First-principles data

Q: What does HSEsol give for SrH (space group P-3m1)?
A: The theoretical band gap is 0.00 eV.

Task: estimate the DFT-HSE06 result for ZnAl2Se4 (space group Fd-3m).
Answer: theoretical band gap 2.50 eV
When ZnAl2Se4 (I-4) is measured, the band gap is 3.52 eV (13 K, optical energy gap).